First-principles data

DFT-r2SCAN gives In2Al5P5Sb2 (R3m) (-3% uniaxial strain along [11-20]) a volume of 24.0 Å³ per atom.
DFT-PBEsol gives VCrN (P-31m, no. 162) a volume of 9.7 Å³ per atom.
DFT-PBEsol gives CsRb<sub>3</sub>Pd<sub>2</sub>H<sub>8</sub> (P-4, no. 81) (under 4 GPa pressure) a volume of 17.4 Å³ per atom.
DFT (LDA) gives γ′-Ni<sub>3</sub>Al (Pm-3m, no. 221) a volume of 10.5 Å³ per atom.
PET-OMAD-S (machine-learned potential) predicts that Ga<sub>6</sub>AlN<sub>2</sub>As<sub>5</sub> (Cm, no. 8) (uniaxially strained by -1.2% along [010]) has a volume of 18.7 Å³ per atom.
HSE06+D3 predicts that C<sub>28</sub>H<sub>32</sub>HgO<sub>9</sub> (C2, no. 5) has a volume of 9.3 Å³ per atom.
DFT-PBEsol gives ordered RuSi<sub>0.75</sub>Ge<sub>0.25</sub> (R3, no. 146) (uniaxially strained by +1.2% along [1-100]) a volume of 13.3 Å³ per atom.
MACE-MPA-0 (machine-learned potential) predicts that beta-cristobalite SiO<sub>2</sub> (I-42d, no. 122) has a volume of 15.8 Å³ per atom. In the lab, SiO2 (P3121) shows a volume of 12.62 Å³/atom (diffraction).
PET-OMat-S (machine-learned potential) predicts that NbRu2Al (P4/mmm) (P4/mmm order with 33% unlike pairs) has a volume of 14.9 Å³ per atom. In the lab, NbRu2Al (Fm-3m) shows a volume of 14.43 Å³/atom (diffraction).
DFT-HSE06 gives CoCu<sub>15</sub> (P-6m2, no. 187) a volume of 12.1 Å³ per atom.
r2SCAN+D3(BJ) predicts that WSI<sub>4</sub> (P-1, no. 2) has a volume of 34.7 Å³ per atom.
PET-MAD-S 1.6 (machine-learned potential) gives PtAgCuAl (Pmmm, no. 47) (-1.6% (001) biaxial strain) a volume of 14.2 Å³ per atom.
DFT-PBEsol predicts that HfWTi2Si4 (Pmm2) (at 9 GPa) has a volume of 14.4 Å³ per atom.
DFT-HSE06 predicts that Cs<sub>2</sub>Ca<sub>2</sub>PAs (P4mm, no. 99) has a volume of 36.2 Å³ per atom.
DFT-r2SCAN predicts that Zn<sub>3</sub>SeTe<sub>2</sub> (C222, no. 21) (-0.75% (001) biaxial strain) has a volume of 23.9 Å³ per atom.
PET-OMat-S (machine-learned potential) gives Fe<sub>3</sub>Sn<sub>4</sub> (C2/m, no. 12) (under 3 GPa pressure) a volume of 18.2 Å³ per atom.
MACE-MPA-0 (machine-learned potential) predicts that mitrofanovite Pt3Te4 (R-3m) (at 2 GPa) has a volume of 24.0 Å³ per atom. As measured, Pt3Te4 (R-3m) at ambient pressure has a volume of 23.21 Å³/atom (diffraction).
DFT (LDA) gives β-acetonitrile (C<sub>2</sub>H<sub>3</sub>N) a volume of 8.3 Å³ per atom. In experiments on C2H3N (Cmc21), the volume is 10.74 Å³/atom (206 K, diffraction).
DFT-HSE06 predicts that HfNb<sub>2</sub>N (P4/nmm, no. 129) has a volume of 15.0 Å³ per atom.
r2SCAN+D4 predicts that SbCl5 (P21/c) (at 2 GPa) has a volume of 24.5 Å³ per atom. Experimentally, SbCl5 (P21/c) at ambient pressure has a volume of 27.27 Å³/atom (diffraction).
vdW-DF-cx predicts that CrZn (P4/mmm, no. 123) (remark: not the ground state; doubtful) has a volume of 12.2 Å³ per atom.
rSCAN predicts that CuO (R3m, no. 160) has a volume of 11.1 Å³ per atom. In the lab, CuO (C2/c) shows a volume of 9.85 Å³/atom (diffraction).
PET-MAD-S 1.6 (machine-learned potential) predicts that Ru9Pt (P-6m2) has a volume of 13.7 Å³ per atom.
MACE-MPA-0 (machine-learned potential) predicts that AlGa<sub>2</sub>N<sub>2</sub>P (P3m1, no. 156) has a volume of 13.9 Å³ per atom.
rev-vdW-DF2 predicts that L12 AgCu3 (Pm-3m) has a volume of 13.2 Å³ per atom.
SevenNet-0 (machine-learned potential) predicts that CoPt<sub>6</sub>Fe<sub>5</sub> (Cmmm, no. 65) (under 7.5 GPa pressure) has a volume of 13.3 Å³ per atom.
DFT-r2SCAN predicts that SrGeN<sub>2</sub>O<sub>8</sub> (C2/m, no. 12) has a volume of 10.8 Å³ per atom.
r2SCAN+D3(BJ)-ATM gives CCl<sub>2</sub>F<sub>3</sub>I (Cmce, no. 64) a volume of 21.2 Å³ per atom.
r2SCAN+D4 predicts that 36H-SiC (uniaxially strained by +3% along [0001]) has a volume of 10.5 Å³ per atom. In the lab, unstrained SiC (P3m1) shows a volume of 10.33 Å³/atom (diffraction).
HISS predicts that Ba<sub>2</sub>Cu<sub>4</sub>Sn<sub>3</sub>Bi (P-4m2, no. 115) has a volume of 24.3 Å³ per atom.
DFT-r2SCAN predicts that MgZrTe2 (P63/mmc) (at 0.5 GPa) has a volume of 25.1 Å³ per atom.
CHGNet 0.3.0+D3(BJ) (machine-learned potential) gives VS<sub>2</sub>H (R3m, no. 160) (uniaxially strained by +3% along [1-100]) (remark: doubtful: it relaxed to a cell whose proportions differ from the given one's by over 8%) a volume of 12.4 Å³ per atom.